When InAlBP3 [P3m1] is calculated with DFT-LDA, the ΔE<sub>f</sub> is -0.10 eV/atom. We ran PET-MAD-S 1.6 (machine-learned potential) on NaBaSeF [P4/nmm] and found that its volume per atom is 24.4 A^3/atom. We ran r²SCAN on Cu<sub>2</sub>CdSiS<sub>4</sub> [Pmn2<sub>1</sub>] (under an applied pressure of 7.5 GPa) and found that its volume per atom is 17.7 A^3/atom. In experiments on Cu2CdSiS4 (Pmn21) at ambient pressure, the volume is 19.24 Å³/atom (diffraction). We ran DFT-LDA on barium calcium yttrium oxide (BaCaY<sub>4</sub>O<sub>8</sub>) [F-43m] (remark: doubtful: it includes the strain energy of another functional's geometry) and found that its formation energy referenced to the Fd-3m phases of BaY<sub>2</sub>O<sub>4</sub> and CaY<sub>2</sub>O<sub>4</sub> is 10.43 meV per atom. When magnesium zirconium nitride (MgZr<sub>2</sub>N) [R-3m] is calculated with HISS, the mean density of states in a window of roughly ±0.2 eV centred on E<sub>F</sub> is 0.424 states/eV per atom and the mean carrier speed at the Fermi energy is 4.263 10⁵ m/s. When intermetallic LaYInAl [F-43m] is calculated with r²SCAN, the mean density of states in a window of roughly ±0.2 eV centred on E<sub>F</sub> is 0.420 states/eV per atom and the mean carrier speed at the Fermi energy is 5.322 10⁵ m/s. When strontium platinum oxide (SrPtO<sub>3</sub>) [P6<sub>3</sub>mc] is calculated with HSE, the ΔE<sub>f</sub> is -1.51 eV/atom. When MgLa2ZrO6 [C2/m] is calculated with MACE-MPA-0 (machine-learned potential) (remark: without LO-TO splitting), the highest Γ-point phonon frequency is 663 1/cm. When MgZn<sub>4</sub>S<sub>4</sub>Se [Imm2] is calculated with optPBE-vdW, the hole effective mass m<sub>h</sub>* harmonically averaged over directions is 0.455 m_e. When zinc-blende InN (uniaxial [111] strain of +2.4%) is calculated with PET-MAD-S 1.6+D3(BJ) (machine-learned potential), the volume per atom is 15.6 A^3/atom. As measured, unstrained InN (P63mc) has a volume of 15.39 Å³/atom (diffraction). When Cs<sub>2</sub>GeP<sub>2</sub> [Ibam] is calculated with GGA-PBEsol, the bulk modulus B<sub>0</sub> is 19 GPa. We ran r²SCAN on Na2CdSnBr6 [R3] and found that its bulk modulus B<sub>0</sub> is 24 GPa. We ran SG4 on intermetallic CaPd<sub>7</sub> [Fm-3m] and found that its bulk modulus B<sub>0</sub> is 159 GPa. When sodium silver niobium oxide (Na<sub>2</sub>AgNbO<sub>4</sub>) [I-42m] is calculated with HSE, the ΔE<sub>f</sub> is -1.96 eV/atom. We ran PET-OMat-S (machine-learned potential) on barium platinum zinc silicide (BaPtZn<sub>2</sub>Si) [I4mm] and found that its frequency of the lowest Γ-point optical mode (negative values denote imaginary frequencies) is 82.92 1/cm. When RbCd3ZnPAs2 [Pmm2] is calculated with LAK, the volume per atom is 26.7 A^3/atom. We ran WC on cadmium rhodium germanide (Cd<sub>2</sub>Rh<sub>2</sub>Ge) [C2/m] and found that its mean density of states in a window of roughly ±0.4 eV centred on E<sub>F</sub> is 0.429 states/eV per atom. We ran HSE on tantalum niobium molybdenum carbide (Ta<sub>3</sub>NbMo<sub>2</sub>C<sub>6</sub>) [P3m1] and found that its volume per atom is 10.7 A^3/atom. We ran PET-OMAD-S (machine-learned potential) on Pb3S2Br2 [C2/m] and found that its volume per atom is 31.8 A^3/atom. When intermetallic SrGdAu<sub>2</sub>Ga<sub>2</sub> [P-3m1] is calculated with DFT-LDA, the mean density of states in a window of roughly ±0.2 eV centred on E<sub>F</sub> is 0.627 states/eV per atom, the spin polarization near the Fermi level is -14.49 % and the highest spin magnetic moment among all atomic sites is 6.923 μ_B. When intermetallic LaAu<sub>2</sub>Zn<sub>2</sub> [I4/mmm] is calculated with r²SCAN, the volume per atom is 20.9 A^3/atom. We ran GGA-PBEsol on calcium rhodium phosphide (CaRhP) [P6<sub>3</sub>/mmc] and found that its frequency of the lowest Γ-point optical mode (negative values denote imaginary frequencies) is 75.07 1/cm. When silver erbium sulfide (AgErS<sub>2</sub>) [R-3m] (using the KErS<sub>2</sub> cell parameters) is calculated with PBEsol+SOC, the theoretical electronic band gap is 0.00 eV. When Ti2MoAl [Fm-3m] is calculated with GGA-PBEsol, the stiffness matrix element C44 is 49.28 GPa, the Poisson's ratio (Hill) is 0.370, the polycrystalline P-wave velocity is 6.152 km/s, the speed of sound (shear waves, polycrystal) is 2.798 km/s and the Debye temperature derived from elastic moduli is 376.2 K. We ran CHGNet 0.3.0 (machine-learned potential) on Cs2MoOBr5 [I4mm] (+1.5% biaxial strain in the (001) plane) and found that its strain energy is 0.387 meV per atom and its mean in-plane stress (negative in compression) is 0.107 GPa. When TiPSe [Immm] is calculated with GGA-PBEsol, the ΔE<sub>f</sub> is -1.06 eV/atom. When cubic spinel Ge<sub>2</sub>SiN<sub>4</sub> (ε<sub>biax</sub> = +1% in the (111) plane) is calculated with GLLB-SC, the theoretical electronic band gap is 3.35 eV. We ran HSE on Hg<sub>3</sub>Zn<sub>5</sub>S<sub>7</sub>Se [P3m1] and found that its theoretical lowest direct band-gap energy E<sub>dir</sub> is 1.318 eV. When Al (uniaxial ε_[111] = -3.6%, ε<sub>⊥</sub> = 0) is calculated with PBEsol+D3, the ρ<sub>0λ</sub> within the basal plane is 4.955 10⁻¹⁶ Ω m² and the (ρλ)_c is 5.366 10⁻¹⁶ Ω m². We ran r²SCAN on cadmium zinc sulfide (Cd<sub>7</sub>ZnS<sub>8</sub>) [P3m1] and found that its ΔE<sub>f</sub> is -0.83 eV/atom. When CsBaCO3F [P-6m2] is calculated with r²SCAN, the D<sub>calc</sub> is 4.181 g/cm³, the average nearest-neighbor distance is 1.933 Å, the unit-cell edge length a is 5.578 Å, the c-axis lattice parameter is 5.147 Å and the avg. NN distance at the Ba site (8 neighbors) is 2.749 Å. We ran PET-MAD-S 1.6+D3(BJ) (machine-learned potential) on Ca<sub>2</sub>PN<sub>3</sub> [Cmc2<sub>1</sub>] and found that its volume per atom is 13.5 A^3/atom.